hexagonal Y3Ti3Rh9Si2 (space group No. 189) by r2SCAN → volume 16.2 Å³/atom
TiNiGa (space group P-62m) by r2SCAN → volume 13.6 Å³/atom; vs expt.: volume 14.08 Å³/atom (diffraction)
NaSn2SbBr8 (space group P2/m) by r2SCAN+rVV10 → volume 33.1 Å³/atom
monoclinic Ag5MnBr12 (space group No. 12) by r2SCAN+rVV10 → volume 26.6 Å³/atom
monoclinic BiGaTe3 (space group No. 11) by r2SCAN+rVV10 → volume 36.5 Å³/atom
monoclinic PuCI (space group No. 12) by r2SCAN+rVV10 → volume 24.5 Å³/atom
rhombohedral K3NaVCl6 (space group No. 167) by r2SCAN+U+rVV10 → volume 25.4 Å³/atom
orthorhombic CaAlSi2 (space group No. 62) by r2SCAN → volume 19.6 Å³/atom
tetragonal LiCu2F6 (space group No. 136) by r2SCAN → volume 10.5 Å³/atom
orthorhombic CaPdGe (space group No. 62) by r2SCAN → volume 19.8 Å³/atom
LaCrTaO6 (space group P-31c) by r2SCAN+U → volume 13.2 Å³/atom
WCl6 (space group R-3) by r2SCAN+rVV10 → volume 25.1 Å³/atom; vs expt.: volume 25.50 Å³/atom (diffraction)
monoclinic Na2PdBr6 (space group No. 14) by r2SCAN+rVV10 → volume 26.2 Å³/atom
monoclinic CaTcO4Br (space group No. 12) by r2SCAN → volume 23.3 Å³/atom
SrLa2Mg (space group P4mm) by r2SCAN → volume 38.3 Å³/atom
Rb2NaPbBr5 (space group Cmc21) by r2SCAN+rVV10 → volume 34.4 Å³/atom
tetragonal HfNi4B4 (space group No. 137) by r2SCAN → volume 9.3 Å³/atom
K3SbSe4 (space group R3c) by r2SCAN+rVV10 → volume 31.4 Å³/atom; vs expt.: volume 31.74 Å³/atom (diffraction)
orthorhombic Sc3FeB7 (space group No. 63) by r2SCAN → volume 9.7 Å³/atom
monoclinic TlAgBeBr4 (space group No. 11) by r2SCAN+rVV10 → volume 27.0 Å³/atom
Na2Zn3(SeO3)4 (space group C2/c) by r2SCAN → volume 14.2 Å³/atom; vs expt.: volume 14.16 Å³/atom (293 K, diffraction)
monoclinic PtRhO4 (space group No. 10) by r2SCAN → volume 10.6 Å³/atom
orthorhombic Cs2OSeCl4 (space group No. 63) by r2SCAN+rVV10 → volume 30.8 Å³/atom
tetragonal BaFe2AmO5 (space group No. 123) by r2SCAN+U → volume 13.3 Å³/atom
Rh8Pt2Al (space group C2/m) by r2SCAN → volume 14.0 Å³/atom
FePt3Al (space group C2/c) by r2SCAN → volume 14.5 Å³/atom
cubic Sr3Ni4Zn4 (space group No. 217) by r2SCAN → volume 19.4 Å³/atom
tetragonal Hf2RhIn (space group No. 123) by r2SCAN → volume 19.3 Å³/atom
hexagonal Th6PdSb2 (space group No. 189) by r2SCAN+rVV10 → volume 29.0 Å³/atom
Ti3Ta2Nb7 (space group Immm) by r2SCAN → volume 17.8 Å³/atom
monoclinic C6H18Cl2N6Pt (space group No. 14) by r2SCAN+rVV10 → volume 9.2 Å³/atom; vs expt.: volume 9.57 Å³/atom (120 K, diffraction)
Hf9Mo4B (space group P63/mmc) by r2SCAN → volume 19.1 Å³/atom; vs expt.: volume 19.27 Å³/atom (diffraction)